Computed values

Crystal	Symmetry	Case	observed	Method	Result
L12 InAg3	-	(111) in-plane biaxial strain of -0.8%	-	WC	average Fermi velocity 11.74 10⁵ m/s
WZ InP	-	-	InP (F-43m): bulk modulus 71 GPa (from measured elastic constants)	GFN1-xTB (tight binding)	bulk modulus K 68 GPa
Al6P5As	Pm, monoclinic	-	-	GGA-PBEsol	electron effective mass 0.31 m₀
dhcp Al	P6_3/mmc, hexagonal	under biaxial strain of +3% in the (0001) plane, other dimensions fixed	-	GGA-PBEsol	lowest optical-branch frequency at the BZ center (negative for an imaginary mode) 78.63 cm^-1
Ti	Fm-3m	-	-	LDA (VWN)	DOS within ~0.2 eV of EF 1.759 states/eV per atom; average Fermi velocity 3.393 10⁵ m/s
MnCaSi	P4/nmm, tetragonal	-	volume 20.82 Å³/atom (diffraction)	GGA-PBEsol	mean atomic volume 19 Å³ per atom
B3 AlSb	-	-	shear modulus 31.9 GPa, Young's modulus 79.4 GPa (zincblende, isotropic polycrystal average), C11 88 GPa, C12 44.27 GPa (single crystal, 300 K), C44 41.55 GPa (sphalerite, 300 K, ultrasonic wave propagation)	optB88-vdW	Hill shear modulus 28.78 GPa; aggregate Young's modulus Y (VRH) 72.20 GPa; elastic tensor component C11 75.27 GPa; elastic tensor component C12 35.80 GPa; elastic tensor component C44 37.07 GPa
HgPtO2	P2_1/c, monoclinic	-	-	GGA-PBEsol	cell parameter a 5.007 Å; unit-cell edge length b 4.463 Å; lattice parameter c 5.416 Å; volumetric mass density 11.94 g/cm^3; average nearest-neighbor distance 2.031 Å; lattice parameter β (conventional cell) 100.5 degrees
Hf2SnBaO6	P4/mmm, tetragonal	-	-	r2SCAN meta-GGA	electron effective mass 0.79 m₀
MnMgF4	Cmmm, orthorhombic	+2% uniaxial strain parallel to [010]	-	BLYP+U	maximum atom-resolved spin moment 4.693 μ_B
MoTaN2	P-3m1, trigonal	-	-	GGA-PBEsol	mean atomic volume 10 Å³ per atom
Lu4O3Te3	Cm	-	-	HSE06@PBE	calculated minimum vertical band gap 1.705 eV